PbZnP2 (P-4m2), at the lattice parameters of ZnSnP2 by HSE06 => calculated direct gap Eg,dir 0.538 eV
Co2AgTa (P4/mmm), at the lattice parameters of TaAgAl2 by OFR2 => DOS within ~0.2 eV of EF 0.982 states/eV per atom, mean Fermi speed 3.747 10⁵ m/s
Ir3Ru (P4/mmm) by r²SCAN => resistivity–mean free path product in the basal plane 3.916 10⁻¹⁶ Ω m², ρλ along the c-axis 4.400 10⁻¹⁶ Ω m²
In3AsS3 (Cm), +4.5% uniaxial strain along [001], other dimensions held by PBEsol => E_strain 9.091 meV/atom, longitudinal stress in uniaxial tension (+) or compression (−) 2.272 GPa
ZrCaTeO6 (P312) by r²SCAN (remark: doubtful) => hole effective mass (harmonic mean over directions) 5.120 m_e
tetragonal PbTiO3 (P4mm) by r²SCAN (remark: without LO-TO splitting) => ω_max(Γ) 741 1/cm [experimental value: highest zone-centre phonon = 626.8 cm⁻¹ (tetragonal perovskite, ceramic, 300 K, unpolarised Raman)]
SrO (P6_3/mmc), input structure: wurtzite (B4) by LDA => εs 10 [experimental value: SrO (Fm-3m): static permittivity = 13.3 (273 K, at 2 MHz)]
MoZrTa2Si2 (Fmm2) by PBEsol+DMFT => long-time d-shell moment in the paramagnet (maximum over sites) 0.148 Bohr magnetons, largest instantaneous d-electron local moment 1.776 Bohr magnetons, m*/m_band 1.050
Ni2LaAs2 (I4/mmm), -1.5% equibiaxial strain in (001) by r²SCAN => cell volume per atom 17 Å^3/atom
PdBaO3 (P6_322) by HSE06 => calculated electronic band gap 3.4 eV
AlGa2ScN4 (P-42m), -2.4% equibiaxial strain in (100) by PBEsol on HSE06 bands + SOC => isotropic average of the electron mobility at T = 300 K 866.4 cm²/Vs, electron mobility at 300 K averaged over directions in the strained plane 829.1 cm²/Vs, μn (300 K, normal to strain plane) 941.0 cm²/Vs
B4P2AsSb (R3m) by GFN1-xTB (tight binding) => K0 151 GPa